DFT results

LaZnSi (I41md) was studied in MACE-MPA-0 (machine-learned potential), where its volume equals 22.4 Å³ per atom.
Within PET-OMAD-S (machine-learned potential), Ni5 Sc1 (F-43m) (+1.6% biaxial strain in the (111) plane) is found to have a volume of 12.1 Å³ per atom. Experiment gives unstrained Ni5 Sc1 (P6/mmm) a volume of 12.34 Å³/atom (diffraction).
Within LDA, Mg1 Rh1 Zn1 (Imma) is found to have a volume of 15.0 Å³ per atom.
C2 Mo1 V1 (P63/mmc) was studied in PBEsol, where its volume equals 9.7 Å³ per atom.
Ca1 Cl6 Rh1 (R-3m) was studied in SevenNet-l3i5 (machine-learned potential) (remark: doubtful: it relaxed to a cell whose proportions differ from the given one's by over 8%), where its volume equals 37.1 Å³ per atom.
Within LDA, Ag1 Al1 Se2 (P42/m) is found to have a volume of 26.1 Å³ per atom. Experiment gives Ag1 Al1 Se2 (I-42d) a volume of 23.83 Å³/atom (diffraction).
cubic antiperovskite Sr3SiO was studied in PBEsol, where its volume equals 24.8 Å³ per atom. Experimentally, Sr3SiO (Pnma) has a volume of 25.54 Å³/atom (diffraction).
Ag2 Al2 S1 Se3 (C2) (+3.6% uniaxial strain along [100]) was studied in PET-OMAD-S (machine-learned potential), where its volume equals 23.3 Å³ per atom.